{"compound": "tetragonal Cu24RuS32Sn3W4", "space_group": "I-42m", "method": "DFT-HSE06", "calculated band gap [eV]": 0.5}
{"compound": "trigonal O2SeY2", "space_group": "P-3m1", "method": "r²SCAN+rVV10", "calculated band gap [eV]": 2.5}
{"compound": "Ca2BiVO6", "space_group": "Cmc21", "method": "DFT-HSE06", "calculated band gap [eV]": 4.1}
{"compound": "cubic Li4O8Sn3", "space_group": "P4132", "method": "DFT-r2SCAN", "calculated band gap [eV]": 3.6}
{"compound": "orthorhombic Cl2Pb", "method": "DFT-HSE06", "calculated band gap [eV]": 4.8, "experiment": "band gap 4.86 eV (probably a direct gap, at an unstated temperature, from optical spectra, on microcrystals embedded in NaCl)"}
{"compound": "orthorhombic CaO4Sn2", "space_group": "Imma", "method": "DFT-HSE06", "calculated band gap [eV]": 2.4}
{"compound": "monoclinic AsBi3Te3", "space_group": "P21/m", "method": "r²SCAN+rVV10", "calculated band gap [eV]": 0.3}
{"compound": "tetragonal AsMgNa", "space_group": "P4/nmm", "method": "DFT-HSE06", "calculated band gap [eV]": 1.8}